Within GGA-PBEsol, the Ac2NTe(103) surface (P4/nmm) is found to have a γ_surf of 0.6 J m-2. K2SnO3 (Pnma) was studied in r²SCAN, where its magnetization M equals 0.0 μB per atom. CrPt4Ga2 (Ibam) was studied in r²SCAN, where its mass density equals 15.20 g cm⁻³, its atomization energy per atom equals 5.04 eV atom⁻¹ and its density of states at the Fermi energy equals 0.313 per eV per atom. Within r2SCAN+rVV10, CsTi3Bi5 (P6/mmm) is found to have a magnetization M of 0.0 μB per atom. Within r2SCAN, without spin-orbit coupling, at 300 K, Ca6HgI12 (R-3) is found to have an electron density-of-states effective mass of 2.10 m₀ and a hole density-of-states effective mass of 11.69 m₀. Within r2SCAN+rVV10, GaGe2Bi (I-42d) is found to have a ΔH_f of 0.1 eV atom⁻¹. KCoO2 (R-3m) was studied in r2SCAN+U+rVV10, where its shear modulus equals 96 GPa and its modulus of elasticity equals 238 GPa. Within r²SCAN, InHf29N40 (Cm) is found to have a mass density of 10.55 g cm⁻³, an energy above the convex hull of competing phases of 36 meV per atom, an atomization energy per atom of 7.19 eV atom⁻¹ and a density of states at the Fermi energy of 0.16 per eV per atom. Within HSE, VO2 (P4/nmm) is found to have a maximum magnetic moment on an individual atom of 0.67 Bohr magnetons and a magnetization of 0.00 T. Within RPBE, the Co3SbTe3Se2(100) surface (P21) (slab: large) is found to have a COOH adsorption energy (RPBE) of -0.11 eV, a HCOO adsorption energy (RPBE) of -0.25 eV and a difference in adsorption energies ΔΔE_ads(COOH − HCOO) at the RPBE level of 0.14 eV. Within r2SCAN+D4, Sb2Se3 (P21/c) is found to have a cell volume per atom of 29 Å3/atom. In the lab, Sb2Se3 (Pnma) shows a volume of 26.92 Å³/atom (diffraction). Within r²SCAN, the (0001) surface of LiNiSn (P63/mmc) (no spin) is found to have a γ_surf of 0.8 J m-2. Sc5SiN5 (P4/mmm) was studied in r²SCAN, where its mass density equals 4.21 g cm⁻³, its energy above the convex hull of competing phases equals 114 meV per atom, its atomization energy per atom equals 6.30 eV atom⁻¹ and its density of states at the Fermi energy equals 0.14 per eV per atom. Ir4Si3As2Te3 (C2) was studied in r2SCAN+rVV10, where its bulk modulus B_0 equals 154 GPa. Within G0W0 with spin-orbit coupling, MgSe (Cmcm) is found to have a calculated bandgap of 3.5 eV. When MgSe (zinc blende, F-43m) is measured, the band gap is 4.05 eV (300 K). Within r²SCAN, a neutral O vacancy in cristobalite-type BAsO4 is found to have a total magnetic moment difference (cell with one vacancy minus perfect cell) of 0.00 Bohr magnetons. Within r2SCAN+rVV10, the CsThRu4Si2P2(001) surface (P4/mmm) (terminated at a different atomic plane) is found to have a γ_surf of 0.7 J m-2. Within r2SCAN+rVV10, K2BeC6H3 (P-3c1) is found to have a calculated bandgap of 0.0 eV. the AgTiO2F(121) surface (Ima2) was studied in r²SCAN, where its γ_surf equals 0.7 J m-2. Ta4Ag3Al4C2 (R3m) was studied in r²SCAN, where its ΔH_f equals -0.4 eV atom⁻¹. the PdAuBe2(110) surface (Fm-3m) (sites: 2) was studied in the study of adsorption in the RPA (on RPBE's orbitals and structures), where its random-phase approximation (RPA) energy of atop-bound H minus that at its lowest-energy alternative site equals 0.08 eV. KPtCu (P4/nmm) was studied in r2SCAN+rVV10, where its ΔH_f equals 0.2 eV atom⁻¹. Within r2SCAN+rVV10, HfTi2O6 (P-1) is found to have a cell volume per atom of 12 Å3/atom. Within r2SCAN+rVV10, the Mg2CdTe3(110) surface (Cmc21) is found to have a γ_surf of 0.4 J m-2. Within r²SCAN, PtGe4 (Ccce) is found to have an average energy of a set of vacancies of 1.14 eV. The (110) surface of Be26GeS27 (F-43m) was studied in r²SCAN, where its γ_surf equals 0.5 J m-2. the TlInTeO6(201) surface (P42nm) was studied in r2SCAN+rVV10, where its γ_surf equals 1.4 J m-2. Within r²SCAN, the DyYGaAlO6(-112) surface (P-1) is found to have a γ_surf of 1.6 J m-2. the LaNb4S8(0001) surface (P63/mmc) was studied in r²SCAN, where its work function Φ equals 2.4 eV. Within GGA-PBEsol, the Cs5Nb14O20(001) surface (I4/mmm) is found to have a γ_surf of 0.0 J m-2. Within r²SCAN, C14 Laves phase ScTc2 is found to have a bulk modulus B_0 of 202 GPa. Within r²SCAN, NaLa10Ru6Rh4Si8O (Amm2) is found to have a calculated bandgap of 0.0 eV.